Simulation summary

1. Ti2WC2Si in P-6m2: DFT-PBEsol C33 370.6 GPa, C44 181.9 GPa, Poisson's ratio (Hill) 0.244, longitudinal wave velocity of the polycrystalline aggregate 7.297 km s⁻¹, S-wave velocity of the polycrystalline material 4.249 km s⁻¹, Debye temperature (elastic) 618.4 K
2. NbNi6Cd in P4/mmm: DFT-HSE06 C33 254.0 GPa, C44 104.7 GPa, Poisson's ratio (Hill) 0.309, longitudinal wave velocity of the polycrystalline aggregate 5.563 km s⁻¹, S-wave velocity of the polycrystalline material 2.925 km s⁻¹, Debye temperature (elastic) 422.7 K
3. Ca2RuNiGe2 in P-4m2: DFT-HSE06 C33 65.95 GPa, C44 42.12 GPa, Poisson's ratio (Hill) 0.230, longitudinal wave velocity of the polycrystalline aggregate 4.828 km s⁻¹, S-wave velocity of the polycrystalline material 2.859 km s⁻¹, Debye temperature (elastic) 349.5 K
4. Ca2AgInSe4 in I-42m: DFT-PBEsol C33 48.70 GPa, C44 2.99 GPa, Poisson's ratio (Hill) 0.449, longitudinal wave velocity of the polycrystalline aggregate 3.379 km s⁻¹, S-wave velocity of the polycrystalline material 1.033 km s⁻¹, Debye temperature (elastic) 111.8 K
5. C40 chromium disilicide in P6_222: DFT-PBEsol C33 439.1 GPa, C44 160.2 GPa, Poisson's ratio (Hill) 0.187, longitudinal wave velocity of the polycrystalline aggregate 9.167 km s⁻¹, S-wave velocity of the polycrystalline material 5.689 km s⁻¹, Debye temperature (elastic) 825.1 K [lab value: C33 = 385.2 GPa (single crystal), C44 = 149.1 GPa (single crystal), Poisson's ratio = 0.18, Debye temperature = 793 K (single crystal, from elastic constants, from the single-crystal elastic constants of Nakamura)]
6. Mo2Ni in I4/mcm: DFT-HSE06 C33 442.7 GPa, C44 115.8 GPa, Poisson's ratio (Hill) 0.316, longitudinal wave velocity of the polycrystalline aggregate 6.339 km s⁻¹, S-wave velocity of the polycrystalline material 3.285 km s⁻¹, Debye temperature (elastic) 456.5 K
7. LaNiN in P4_2/mmc: DFT-PBEsol C33 198.7 GPa, C44 39.00 GPa, Drude plasma energy ħω_p averaged over directions 2.083 eV, in-plane Drude plasma frequency 1.999 eV, c-axis Drude plasma frequency 2.241 eV, direction-averaged ρλ 30.94 10⁻¹⁶ Ω m²
8. Ni2In2Ge in P-3m1: DFT-PBEsol C33 187.3 GPa, C44 57.25 GPa, Drude plasma energy ħω_p averaged over directions 4.904 eV, in-plane Drude plasma frequency 5.548 eV, c-axis Drude plasma frequency 3.251 eV, direction-averaged ρλ 15.76 10⁻¹⁶ Ω m²
9. Sr2PtZnN in P4/mmm: DFT-PBEsol C33 261.4 GPa, C44 28.86 GPa, Drude plasma energy ħω_p averaged over directions 5.154 eV, in-plane Drude plasma frequency 4.122 eV, c-axis Drude plasma frequency 6.762 eV, direction-averaged ρλ 11.82 10⁻¹⁶ Ω m²
10. Ir4PdPt3 in I4/mmm: DFT-PBEsol C33 453.9 GPa, C44 186.0 GPa, Poisson's ratio (Hill) 0.307, longitudinal wave velocity of the polycrystalline aggregate 4.965 km s⁻¹, S-wave velocity of the polycrystalline material 2.618 km s⁻¹, Debye temperature (elastic) 357.7 K
11. Cd2Sn2S3Se in R3m: DFT-r2SCAN C33 95.35 GPa, C44 32.04 GPa, Poisson's ratio (Hill) 0.314, longitudinal wave velocity of the polycrystalline aggregate 4.258 km s⁻¹, S-wave velocity of the polycrystalline material 2.216 km s⁻¹, Debye temperature (elastic) 259.4 K
12. HfRhP in P-62m: DFT-PBEsol C33 327.8 GPa, C44 107.8 GPa, Poisson's ratio (Hill) 0.308, longitudinal wave velocity of the polycrystalline aggregate 5.463 km s⁻¹, S-wave velocity of the polycrystalline material 2.878 km s⁻¹, Debye temperature (elastic) 390.5 K
13. TaTiGe in I4/mmm: DFT-PBEsol C33 329.2 GPa, C44 71.46 GPa, Poisson's ratio (Hill) 0.312, longitudinal wave velocity of the polycrystalline aggregate 5.173 km s⁻¹, S-wave velocity of the polycrystalline material 2.703 km s⁻¹, Debye temperature (elastic) 358.3 K
14. YAg4Zn2 in I4/mmm: DFT-PBEsol C33 188.7 GPa, C44 21.01 GPa, highest phonon frequency at q = 0 for the cell used in the calculation 208.3 cm-1, Poisson's ratio (Hill) 0.384, longitudinal wave velocity of the polycrystalline aggregate 3.935 km s⁻¹, S-wave velocity of the polycrystalline material 1.710 km s⁻¹
15. HfTaTi2N4 in I4/mmm: DFT-PBEsol C33 693.7 GPa, C44 132.3 GPa, Poisson's ratio (Hill) 0.255, longitudinal wave velocity of the polycrystalline aggregate 7.269 km s⁻¹, S-wave velocity of the polycrystalline material 4.171 km s⁻¹, Debye temperature (elastic) 636.3 K
16. HfMoN2 in P-6: DFT-PBEsol C33 608.1 GPa, C44 163.6 GPa, Poisson's ratio (Hill) 0.267, longitudinal wave velocity of the polycrystalline aggregate 6.730 km s⁻¹, S-wave velocity of the polycrystalline material 3.796 km s⁻¹, Debye temperature (elastic) 559.7 K